Simulation summary

## Nb2CoAlS2 [#6], -0.5% uniaxial strain parallel to [100]
PET-OMat-S (machine-learned potential) results
average volume per atom: 15.4 Å³ per atom

## Sn3Ge4Te7 [#12], (010) biaxial strain, ε = +1.5%
r2SCAN meta-GGA results
average volume per atom: 29.6 Å³ per atom

## MgMnZnN3 [Cc]
DFT (PBE) results
average volume per atom: 11.8 Å³ per atom

## ordered Hf0.25Zr0.75C [#221]
SevenNet-0 (machine-learned potential) results
average volume per atom: 13.0 Å³ per atom

## YbAu2In [Fm-3m]
SevenNet-l3i5 (machine-learned potential) results
average volume per atom: 21.6 Å³ per atom
experimental value: volume = 20.18 Å³/atom (diffraction)

## YScSi2O7 [#12], ordered, space group C2, 67% unlike pairs
SevenNet-0 (machine-learned potential) results
average volume per atom: 12.6 Å³ per atom

## alpha-Mg3Sb2, +1.6% uniaxial strain parallel to [0001]
DFT-LDA results
average volume per atom: 25.2 Å³ per atom
experimental value: unstrained Mg3Sb2 (P-3m1): volume = 26.18 Å³/atom (diffraction)

## Hf2Ti3NbN6 [#12], (001) biaxial strain, ε = +1%
PET-MAD-S 1.6 (machine-learned potential) results
average volume per atom: 10.7 Å³ per atom

## AlB5N6 [Amm2], at 4.5 GPa
GFN1-xTB (tight binding) results
average volume per atom: 8.9 Å³ per atom

## HfTaNb2N4 [#156]
DFT (PBEsol) results
average volume per atom: 10.7 Å³ per atom

## ZrCo3B2 [P6/mmm], +2% uniaxial strain along [11-20]
PET-OMAD-S (machine-learned potential) results
average volume per atom: 10.1 Å³ per atom
experimental value: unstrained ZrCo3B2 (P6/mmm): volume = 10.39 Å³/atom (diffraction)

## Fe3PtNi [#99], +0.8% uniaxial strain parallel to [001]
DFT (PBEsol) results
average volume per atom: 12.0 Å³ per atom

## hcp Mn [#194]
DFT (PBEsol) results
average volume per atom: 10.3 Å³ per atom
experimental value: Mn (I-43m): volume = 12.20 Å³/atom (diffraction)

## ordered Hf0.5Ti0.5O2 [#115]
SevenNet-0 (machine-learned potential) results
average volume per atom: 10.7 Å³ per atom

## Li5MoNAs2 [#123]
MACE-MPA-0 (machine-learned potential) results
average volume per atom: 13.9 Å³ per atom

## KLaSn2O6 [#123], at a pressure of 10 GPa
DFT (PBE) results
average volume per atom: 13.0 Å³ per atom